First-principles data

Experiment gives unstrained SrKCO3F (P-6m2) a = 5.26, c = 4.696 Å (293 K, diffraction). We ran DFT-PBEsol on SrKCO₃F [P6̄m2] ([0001] axis strained uniaxially by +3%) and found that its a-axis length is 5.216 angstrom, its c lattice constant is 4.836 angstrom, its density is 2.998 g cm⁻³, its average distance from each atom to its closest neighbor is 1.856 angstrom, its shortest bond length from Sr to its first coordination sphere is 2.418 angstrom and its longest Sr–neighbour distance in the first coordination sphere is 2.616 angstrom.
When In3Al [P4/mmm] is calculated with DFT-PBE, the a-axis length is 3.316 angstrom, the c lattice constant is 9.044 angstrom, the density is 6.201 g cm⁻³ and the average distance from each atom to its closest neighbor is 3.166 angstrom.
We ran DFT-PBE on Mg7V [I4/mmm] (-2.4% biaxial strain in the (110) plane) and found that its a-axis length is 6.300 angstrom, its c lattice constant is 8.505 angstrom, its density is 2.178 g cm⁻³, its average distance from each atom to its closest neighbor is 3.036 angstrom, its shortest bond length from Mg to its first coordination sphere is 3.036 angstrom and its longest Mg–neighbour distance in the first coordination sphere is 3.150 angstrom.
We ran DFT-PBEsol on TiScO₃ [Pm3̄m] (at 4 GPa) and found that its a-axis length is 3.775 angstrom, its density is 4.348 g cm⁻³ and its average distance from each atom to its closest neighbor is 2.044 angstrom.
When HfGeSi₄N₈ [I4̄] (biaxial ε∥ = -1.5%, (001) plane) is calculated with DFT-PBE, the a-axis length is 6.666 angstrom, the c lattice constant is 6.836 angstrom, the density is 5.199 g cm⁻³, the average distance from each atom to its closest neighbor is 1.772 angstrom, the shortest bond length from Hf to its first coordination sphere is 2.004 angstrom and the longest Hf–neighbour distance in the first coordination sphere is 2.004 angstrom.
When TiHf₂C₃ [P2/m] (biaxial ε∥ = -3.6%, (001) plane) is calculated with DFT-PBEsol, the a-axis length is 5.328 angstrom, the b-axis lattice constant is 3.080 angstrom, the c lattice constant is 7.982 angstrom, the density is 11.18 g cm⁻³, the average distance from each atom to its closest neighbor is 2.201 angstrom and the shortest bond length from C to its first coordination sphere is 2.183 angstrom.
We ran DFT (LDA) on Mg2TiSn3O10 [Cm] (+1.5% biaxial strain in the (001) plane) and found that its a-axis length is 10.28 angstrom, its b-axis lattice constant is 3.924 angstrom, its c lattice constant is 9.997 angstrom, its density is 5.045 g cm⁻³, its average distance from each atom to its closest neighbor is 1.980 angstrom and its shortest bond length from O to its first coordination sphere is 1.843 angstrom.
In the lab, BaTiO3 (P4mm) shows a = 3.98, c = 4.018 Å (tetragonal) and a density of 6.08 g/cm³ (tetragonal, 293 K). When tetragonal barium metatitanate is calculated with DFT-PBEsol, the a-axis length is 3.967 angstrom, the c lattice constant is 4.070 angstrom, the density is 6.045 g cm⁻³, the average distance from each atom to its closest neighbor is 2.089 angstrom and the smallest separation between any titanium atom and another atom is 1.839 angstrom.
When Ni₁₁Ho₃C₄ [P6/mmm] is calculated with DFT-PBE, the a-axis length is 4.997 angstrom and the c lattice constant is 9.673 angstrom.
When Al₇Fe₄Y₃ [Immm] is calculated with DFT-PBE, the a-axis length is 4.095 angstrom, the b-axis lattice constant is 9.483 angstrom and the c lattice constant is 12.31 angstrom.
When ordered Cd₀.₅Zn₀.₅O [Cm] (biaxial ε∥ = -4.5%, (001) plane) is calculated with DFT (r2SCAN), the a-axis length is 11.93 angstrom, the b-axis lattice constant is 3.248 angstrom, the c lattice constant is 8.565 angstrom, the density is 6.463 g cm⁻³, the average distance from each atom to its closest neighbor is 2.008 angstrom and the shortest bond length from O to its first coordination sphere is 1.940 angstrom.
When TaW3Se5Te3 [Pm] (-0.75% uniaxial strain along [100]) is calculated with PBE+D3(BJ), the a-axis length is 5.836 angstrom, the b-axis lattice constant is 3.402 angstrom, the c lattice constant is 13.15 angstrom, the density is 9.602 g cm⁻³, the average distance from each atom to its closest neighbor is 2.589 angstrom and the shortest bond length from Te to its first coordination sphere is 2.714 angstrom.
Experimentally, CoCs2SiO4 (Cmc21) has a = 5.825, b = 12.433, c = 8.157 Å (diffraction, on the paper's own axes). When CoCs₂SiO₄ [Cmc2₁] is calculated with PBE+U, the a-axis length is 5.885 angstrom, the b-axis lattice constant is 12.84 angstrom and the c lattice constant is 8.230 angstrom.
We ran DFT (r2SCAN) on TiTaNb2Co8 [R3m] and found that its a-axis length is 4.699 angstrom, its c lattice constant is 23.04 angstrom, its density is 10.02 g cm⁻³ and its average distance from each atom to its closest neighbor is 2.453 angstrom.
We ran PBE+D3(BJ) on In₈TeSSe₆ [R3m] (biaxial ε∥ = -2%, (0001) plane) and found that its a-axis length is 7.937 angstrom, its c lattice constant is 25.50 angstrom, its density is 5.557 g cm⁻³, its average distance from each atom to its closest neighbor is 2.629 angstrom, its shortest bond length from Te to its first coordination sphere is 2.801 angstrom and its longest Te–neighbour distance in the first coordination sphere is 2.801 angstrom.
When Li5In4 [P-3m1] is calculated with DFT (r2SCAN), the a-axis length is 4.744 angstrom, the c lattice constant is 8.846 angstrom, the density is 4.757 g cm⁻³, the average distance from each atom to its closest neighbor is 2.879 angstrom, the shortest bond length from In to its first coordination sphere is 2.842 angstrom and the longest In–neighbour distance in the first coordination sphere is 3.504 angstrom.
Measurements on unstrained CdTe (wurtzite, P63mc) find a = 4.57, c = 7.47 Å (298 K) and a density of 5.9 g/cm³ (300 K). When wurtzite cadmium(II) telluride [P6₃mc] (biaxial ε∥ = -2%, (112̄0) plane) is calculated with DFT-PBEsol, the a-axis length is 4.543 angstrom, the c lattice constant is 7.369 angstrom, the density is 5.929 g cm⁻³, the average distance from each atom to its closest neighbor is 2.788 angstrom, the shortest bond length from Te to its first coordination sphere is 2.788 angstrom and the longest Te–neighbour distance in the first coordination sphere is 2.803 angstrom.
When Sc₅Y₂N₇ [Immm] is calculated with DFT-PBEsol, the a-axis length is 3.238 angstrom, the b-axis lattice constant is 4.606 angstrom, the c lattice constant is 22.73 angstrom, the density is 4.904 g cm⁻³, the average distance from each atom to its closest neighbor is 2.254 angstrom and the shortest bond length from Sc to its first coordination sphere is 2.218 angstrom.
We ran DFT-PBEsol on ZnSnMg₄O₆ [P2/m] (at 6 GPa) and found that its a-axis length is 5.273 angstrom, its b-axis lattice constant is 3.017 angstrom, its c lattice constant is 7.675 angstrom, its density is 5.131 g cm⁻³, its average distance from each atom to its closest neighbor is 2.100 angstrom and its shortest bond length from O to its first coordination sphere is 2.019 angstrom.
As measured, Cr (Im-3m) at ambient pressure has a = 2.885 Å (293 K, X-ray diffraction) and a density of 7.19 g/cm³ (at STP). When alpha-elemental chromium (at 6 GPa) is calculated with DFT-PBEsol, the a-axis length is 2.797 angstrom, the density is 7.892 g cm⁻³, the average distance from each atom to its closest neighbor is 2.422 angstrom, the shortest bond length from Cr to its first coordination sphere is 2.422 angstrom, the longest Cr–neighbour distance in the first coordination sphere is 2.422 angstrom and the relative volume variation is -2.005 %.
When GaInAsSb [R3m] is calculated with DFT-PBE, the a-axis length is 4.387 angstrom, the c lattice constant is 21.47 angstrom, the density is 5.307 g cm⁻³, the average distance from each atom to its closest neighbor is 2.590 angstrom, the shortest bond length from In to its first coordination sphere is 2.686 angstrom and the longest In–neighbour distance in the first coordination sphere is 2.870 angstrom.
When ordered Mg₀.₅Zn₀.₅O [P3m1] is calculated with DFT-PBEsol, the a-axis length is 3.263 angstrom, the c lattice constant is 15.40 angstrom, the density is 4.269 g cm⁻³, the average distance from each atom to its closest neighbor is 1.972 angstrom, the shortest bond length from O to its first coordination sphere is 1.961 angstrom and the longest O–neighbour distance in the first coordination sphere is 1.989 angstrom.
We ran DFT-PBEsol on ordered Ge₁.₅Si₁.₅N₄ [Pm] ([100] axis strained uniaxially by -1.5%) and found that its a-axis length is 7.705 angstrom, its b-axis lattice constant is 3.001 angstrom, its c lattice constant is 7.854 angstrom, its density is 4.341 g cm⁻³, its average distance from each atom to its closest neighbor is 1.766 angstrom and its shortest bond length from N to its first coordination sphere is 1.733 angstrom.
When BST 50/50 (BaSrTi₂O₆) [Fm3̄m] (at 5 GPa) is calculated with DFT-PBE, the a-axis length is 7.895 angstrom, the density is 5.623 g cm⁻³, the average distance from each atom to its closest neighbor is 2.137 angstrom, the shortest bond length from Ba to its first coordination sphere is 2.791 angstrom, the longest Ba–neighbour distance in the first coordination sphere is 2.791 angstrom and the relative volume variation is -2.760 %.
When Ni₄PtPd₂Fe [P4mm] ([001] axis strained uniaxially by +0.75%) is calculated with DFT-PBE, the a-axis length is 3.739 angstrom, the c lattice constant is 7.365 angstrom, the density is 11.27 g cm⁻³, the average distance from each atom to its closest neighbor is 2.548 angstrom, the shortest bond length from Pt to its first coordination sphere is 2.583 angstrom and the longest Pt–neighbour distance in the first coordination sphere is 2.784 angstrom.
As measured, PNiSe3 (C2/m) has a = 6.13, b = 10.617, c = 6.868 Å (295 K, powder X-ray diffraction, on the paper's own axes). We ran rVV10 on PNiSe₃ [C2/m] (at 4.5 GPa) and found that its a-axis length is 6.123 angstrom, its b-axis lattice constant is 10.64 angstrom, its c lattice constant is 6.342 angstrom, its density is 5.524 g cm⁻³, its average distance from each atom to its closest neighbor is 2.303 angstrom and its mean distance d_avg of the 5 nearest atoms from the P site is 2.483 angstrom.
Measurements on unstrained LaCo5 (CaCu5 type, P6/mmm) find a = 5.1, c = 3.968 Å and a density of 8.05 g/cm³. When CaCu5-type LaCo5 [P6/mmm] (-1% biaxial strain in the (0001) plane) is calculated with DFT-PBE, the a-axis length is 4.986 angstrom, the c lattice constant is 3.996 angstrom, the density is 8.371 g cm⁻³, the average distance from each atom to its closest neighbor is 2.532 angstrom, the shortest bond length from Co to its first coordination sphere is 2.462 angstrom and the longest Co–neighbour distance in the first coordination sphere is 2.493 angstrom.
When Zn₂Ta [Cmmm] ([001] axis strained uniaxially by -0.8%) is calculated with DFT-PBEsol, the a-axis length is 3.765 angstrom, the b-axis lattice constant is 12.12 angstrom, the c lattice constant is 3.935 angstrom, the density is 11.53 g cm⁻³, the average distance from each atom to its closest neighbor is 2.723 angstrom and the shortest bond length from Ta to its first coordination sphere is 2.724 angstrom.
When CuPt-ordered Ga₀.₅Al₀.₅As [R3m] (biaxial ε∥ = +1.2%, (0001) plane) is calculated with DFT-PBE, the a-axis length is 4.109 angstrom, the c lattice constant is 19.77 angstrom, the density is 4.248 g cm⁻³, the average distance from each atom to its closest neighbor is 2.489 angstrom, the shortest bond length from Ga to its first coordination sphere is 2.495 angstrom and the longest Ga–neighbour distance in the first coordination sphere is 2.510 angstrom.
We ran DFT-PBE on Au10SnBi [C2] and found that its a-axis length is 10.18 angstrom, its b-axis lattice constant is 5.210 angstrom, its c lattice constant is 9.224 angstrom, its density is 16.40 g cm⁻³, its average distance from each atom to its closest neighbor is 2.909 angstrom and its angle β between the conventional lattice vectors a and c is 108.0 °.
When In8TeS3Se4 [P3m1] (-2% uniaxial strain along [1-100]) is calculated with r2SCAN+D3(BJ), the a-axis length is 3.951 angstrom, the c lattice constant is 33.74 angstrom, the density is 5.240 g cm⁻³, the average distance from each atom to its closest neighbor is 2.613 angstrom, the shortest bond length from Se to its first coordination sphere is 2.628 angstrom and the longest Se–neighbour distance in the first coordination sphere is 2.639 angstrom.
When NaLiO8Cl2 [Amm2] (+1.2% biaxial strain in the (100) plane) is calculated with DFT-PBE, the a-axis length is 6.949 angstrom, the b-axis lattice constant is 6.891 angstrom, the c lattice constant is 7.004 angstrom, the density is 2.266 g cm⁻³, the average distance from each atom to its closest neighbor is 1.594 angstrom and the shortest bond length from Li to its first coordination sphere is 2.219 angstrom.